According to PBE+D3(BJ), gallium aluminum nitride (GaAlN2) in R3m has an electron effective mass of 0.22 m_e.
According to DFT (PBEsol), GeSi6 in R3m ((0001) in-plane biaxial strain of +2%) has an ε_zz (z normal to the (0001) plane) of -0.854 %.
According to DFT (PBE), InSbPAs in Pmm2 ((010) in-plane biaxial strain of -0.75%) has a strain energy of 0.457 meV/atom and an average in-plane stress (tensile positive) of -0.429 GPa.
At the PET-OMat-S (machine-learned potential) level, Ga6AlSb3As4 in R3m shows a lowest zone-centre optic mode frequency (negative when imaginary) of 28.94 cm^-1.
At the PET-OMat-S+D3(BJ) (machine-learned potential) level, WSSe in P-3m1 ((0001) in-plane biaxial strain of +1.2%) shows a strain energy of 4.123 meV/atom and an average in-plane stress (tensile positive) of 2.895 GPa.
According to DFT (PBE), a sheet of ZrTe5 has a cell length a of 4.040 Å, a lattice constant b of 13.79 Å, a mean nearest-neighbour distance of 2.898 Å, a thickness between the outermost atoms of 5.362 Å, a distance from zirconium to the closest atom in its first coordination shell of 2.968 Å and a longest Zr bond length in the first coordination shell of 3.007 Å.
According to r2SCAN meta-GGA, potassium manganese cobalt oxide (K2MnCo2O4) in Cc has a maximum site-projected spin moment of 4.370 Bohr magnetons.
According to WC, aluminum nitride (AlN) in P6_3/mmc (remark: doubtful: it includes the strain energy of another functional's geometry) has a heat of formation of -1.26 eV atom⁻¹. Measurements on AlN (wurtzite, P63mc) find a formation enthalpy of -318.4 kJ/mol (300 K).
At the DFT (PBEsol) level, strontium hafnium tin oxide (Sr2HfSnO6) in P4/mmm (P = 6 GPa) shows a volumetric change of -3.282 %.
According to DFT (PBEsol), La3Ni2B2N3 in I4/mmm has a calculated energy band gap of 0.00 eV. In experiments on it, the band gap is 0 eV (a metal, no gap).
At the r2SCAN meta-GGA level, Ga4SeS3 in Pm shows a calculated energy band gap of 2.06 eV.
At the MACE-MPA-0 (machine-learned potential) level, TaWCN in R3m shows a heat of formation of -0.47 eV atom⁻¹.
According to DFT (PBEsol), ZrGeSiO6 in P2 (remark: doubtful) has a directional harmonic mean hole mass ⟨1/m_h*⟩⁻¹ of 2.515 m_e.
According to LAK, GeHf2N4 in Pm has an electron effective mass of 0.41 m_e.
At the optB88-vdW level, cesium silver indium bromide (Cs2AgInBr6) in P4/mmm shows an electronic density of states near the Fermi level (within about 0.2 eV) of 0.123 states/eV per atom.
At the DFT (PBE) level, intermetallic CoAg2Al3 in P3m1 (-1% uniaxial deformation along [1-100]) shows a net magnetic moment μ of 0.09 μB/atom.
According to mBJ, yttrium scandium aluminum oxide (YScAl2O6) in P-3m1 (remark: doubtful) has an electron effective mass of 2.27 m_e.
At the rSCAN level, indium gallium oxide (InGaO3) in P6_3/mmc shows an atomic volume of 11.6 Å³ per atom. When it is measured, the volume is 11.42 Å³/atom (diffraction).
At the GLLB-SC level, monoclinic ZrO2 in P2_1/c shows a calculated energy band gap of 6.65 eV. When it is measured, the band gap is 5.5 eV.
According to DFT (PBE), LaAlTa2O8 in C2 has a cell length a of 6.670 Å, a lattice constant b of 11.81 Å, a cell length c of 4.978 Å, a mass per unit volume of 6.719 g cm⁻³, a mean nearest-neighbour distance of 1.935 Å and an interaxial angle β in the conventional cell of 124.3 degrees.
At the PBE+D3(BJ) level, indium gallium telluride (InGaTe2) in R3m (remark: without LO-TO splitting) shows a highest Γ-point phonon frequency of 240 cm^-1.
At the PBE+D3(BJ) level, hafnium tin selenide (HfSnSe4) in P-3m1 shows a heat of formation of -0.84 eV atom⁻¹.
According to DFT (PBE), a 2D sheet of lutetium telluride (LuTe3) (remark: doubtful) has an electronic density of states near the Fermi level (within about 0.2 eV) of 0.244 states/eV per atom.
According to r2SCAN meta-GGA, HfZr3N4 in C2/m (+2.4% uniaxial strain along [010]) has a longest Zr bond length in the first coordination shell of 2.337 Å and a mean transverse strain ε_trans of -0.641 %.
According to r2SCAN meta-GGA, Ag2CoBi in Fm-3m (remark: doubtful) has an electronic density of states near the Fermi level (within about 0.2 eV) of 0.344 states/eV per atom, an average Fermi velocity of 6.261 10⁵ m/s and a spin polarisation near the Fermi level of -0.97 %.
At the EAM (force field) level, TiTa3Co8 in P3m1 shows a B_0 of 184 GPa.
According to DFT (PBE), Al4P2AsSb in Pmm2 (+1.5% uniaxial deformation along [100]) (remark: doubtful) has a low-frequency dielectric constant of 11.8.
At the DFT (PBE) level, intermetallic Pt3Cd3Sn2 in Pmm2 ((001) in-plane biaxial strain of +1%) (remark: doubtful) shows an electronic density of states near the Fermi level (within about 0.2 eV) of 0.356 states/eV per atom.
According to DFT (PBE), InBi in Fm-3m has an atomic volume of 32.0 Å³ per atom. Experiment gives InBi (P4/nmm) a volume of 29.88 Å³/atom (diffraction).
At the DFT (PBEsol) level, cadmoindite (CdIn2S4) shows a Hill-averaged Poisson ratio of 0.355, a longitudinal sound velocity v_l (polycrystalline) of 4.602 km s⁻¹, a transverse sound velocity v_t of the polycrystalline aggregate of 2.184 km s⁻¹ and a θ_D^el of 257.9 K. In the lab, it shows a Debye temperature of 480 K (200 K, calorimetric, effective value from heat capacity at this temperature).
According to DFT (PBE), barium strontium iridium oxide (BaSrIrO4) in I4mm (remark: doubtful) has a net magnetic moment μ of 0.03 μB/atom.
At the PET-OMat-S (machine-learned potential) level, palladium nickel silicide (PdNi3Si4) in Pm ((100) in-plane biaxial strain of +1.5%) shows an atomic volume of 13.0 Å³ per atom.